Computed values

PBEsol+DMFT predicts that AlCoIrSc (#216) has a calculated VBM–CBM gap of 0.0 eV. MGGAC predicts that Hf2Ti2O (P4/mmm) (+2% uniaxial strain along [110], other dimensions held) has a calculated VBM–CBM gap of 0.0 eV. DD-r2SCANH+SOC gives ZnMg₃Si₂O₈ (#166) a calculated VBM–CBM gap of 7.8 eV. HSE12s gives Zn₂PdNiAs₂ (#115) (-1.5% uniaxial strain parallel to [100]) a calculated VBM–CBM gap of 0.0 eV. r²SCAN predicts that SnRaLiNaSe₄ (#82) has a calculated VBM–CBM gap of 2.4 eV. HSE predicts that chalcopyrite AlCuSe₂ (biaxial ε∥ = +1%, (100) plane) has a calculated VBM–CBM gap of 2.3 eV. Experiment gives unstrained AlCuSe2 (chalcopyrite, I-42d) a band gap of 2.71 eV. HSE predicts that ZnSc₃N (#176) has a calculated VBM–CBM gap of 0.0 eV. HSE06+D3(BJ) predicts that Mo₂WS₄Te₂ (#8) (-1% uniaxial strain parallel to [010]) has a calculated VBM–CBM gap of 1.2 eV. SCAN gives RbNaZn2As2 (P-3m1) (on the lattice of RbNaZn2P2) a calculated VBM–CBM gap of 0.9 eV. DD-r2SCANH predicts that HgCdBe₂Se₄ (#82) has a calculated VBM–CBM gap of 2.5 eV. HSE gives ZrHfS3Te (P3m1) (-1% biaxial strain in the (0001) plane) a calculated VBM–CBM gap of 0.0 eV. GGA-PBEsol predicts that Bi₃SbO₂Te₄ (#8) has a calculated VBM–CBM gap of 0.5 eV. HISS predicts that ScNb2Si (P4/mmm) (on the lattice of ScNb2Al) has a calculated VBM–CBM gap of 0.0 eV. r²SCAN gives BiHgSbF₈ (#8) a calculated VBM–CBM gap of 3.2 eV. HSE predicts that CdPbSn2Te4 (P2/m) (on the lattice of MgPbSn2Te4) has a calculated VBM–CBM gap of 0.0 eV. HSE predicts that Ti3Si4C7 (R3m) (+2% biaxial strain in the (10-10) plane) has a calculated VBM–CBM gap of 1.3 eV. r2SCANh predicts that BaSiS₃ (#12) has a calculated VBM–CBM gap of 3.9 eV. HSE predicts that ZrKAsO₅ (#15) has a calculated VBM–CBM gap of 5.0 eV. GW (G₀W₀@r2SCAN) gives 3R-MoTe₂ (+3% (0001) biaxial strain, out-of-plane dimension fixed) a calculated VBM–CBM gap of 0.8 eV. Experiment gives unstrained MoTe2 (2H, P63/mmc) a band gap of 1.0 eV. SCAN gives GaScAg₂Se₄ (#82) a calculated VBM–CBM gap of 1.7 eV. GW (G₀W₀@r2SCAN) gives CuNaC₂ (#123) (+1% uniaxial strain parallel to [100]) a calculated VBM–CBM gap of 2.1 eV. r²SCAN gives SnPdY (#189) a calculated VBM–CBM gap of 0.0 eV. HSE predicts that CdAu (#123) (remark: doubtful: it relaxed to a cell whose proportions differ from the given one's by over 8%) has a calculated VBM–CBM gap of 0.0 eV. HSE predicts that Mg₂SrP₂O₈ (#148) has a calculated VBM–CBM gap of 7.4 eV. HSE predicts that InNbTi (#107) (using the HfNbIn cell parameters) has a calculated VBM–CBM gap of 0.0 eV. HSE12s gives HfSSe (P3m1) (-2% biaxial strain in the (0001) plane) a calculated VBM–CBM gap of 0.7 eV. rMS-RPBEl predicts that Hg₂Cd₃STe₄ (#44) (remark: doubtful: the gap is so narrow that the bands may be crossed or inverted) has a calculated VBM–CBM gap of 0.0 eV. SCAN predicts that Cu₂HfMg (#123) has a calculated VBM–CBM gap of 0.0 eV. DD-r2SCANH gives Bi2OSe2 (C2/m) a calculated VBM–CBM gap of 1.5 eV. WC predicts that Ba2CuO2F2 (I4/mmm) (+1.8% shear strain between [110] and [001]) has a calculated VBM–CBM gap of 0.0 eV. HSE gives HgLi₂I₄ (#121) (P = 0.5 GPa) a calculated VBM–CBM gap of 3.0 eV. HSE gives CaKAs (#129) a calculated VBM–CBM gap of 2.0 eV.